Formula, Space group, Case, Theory, Remark, Result, measured
NiPd3Ag, C2/c, -, PBEsol, doubtful: it relaxed to a cell whose proportions differ from the given one's by over 8%, formation energy referenced to the Immm phases of Pd4Ag and Ni4Ag 25.05 meV/atom; νH 0.361; isotropic aggregate VP 4.755 km s⁻¹; aggregate shear-wave velocity VS 2.215 km s⁻¹; elastic-constant Debye temperature TD 306.5 K, -
LaPtGe, Fdd2, -, PBEsol, -, V/N 22 A^3/atom, -
GaScLi2Te4, I-4, -, HSE06, doubtful: it includes the strain energy of another functional's geometry, E_form -1.0 eV atom⁻¹, -
β-WSi2, -, "(10-10) biaxial strain, ε∥ = +2%, ε⊥ = 0", HSE06, -, computed VBM–CBM gap 0.3 eV, "WSi2 (hexagonal, P6222): band gap = 0.4 eV (film, from temperature dependence of resistivity, resistivity versus temperature)"
MgHgO2, R-3m, -, r²SCAN+D3(BJ), doubtful: it includes the strain energy of another functional's geometry, E_form -1.7 eV atom⁻¹, -
ZnAgMg, I4mm, -, HISS, "doubtful: the k-mesh, or the interpolation on it, may be too coarse", N(E) within ~0.2 eV of EF 0.226 states/eV per atom; mean Fermi velocity ⟨vF⟩ 12.48 10⁵ m/s, -
VWCr2, Fm-3m, -, PET-OMAD-S (machine-learned potential), -, B0 242 GPa, -
Si2CGe, I-42d, -, r²SCAN0, -, computed smallest direct gap 1.942 eV, -
AgCuCdSnTe4, I-4, -, r²SCAN, -, E_form -0.3 eV atom⁻¹, -
BiGaTeO6, P312, -, r²SCAN, -, unit-cell parameter a 5.163 angstrom; c-axis length 5.009 angstrom; mass density 7.212 g/cm^3; mean nearest-neighbor separation 1.987 angstrom, "a = 5.107, c = 4.932 Å (single crystal)"
Cu3Ti-type SnCu3, -, -2.4% equibiaxial strain in (010), MACE-MPA-0 (machine-learned potential), -, V/N 14 A^3/atom, unstrained SnCu3 (Pmmn): volume = 14.05 Å³/atom (diffraction)
Nb2MoN3, Cm, -, RPA@r²SCAN, -, E_form -0.9 eV atom⁻¹, -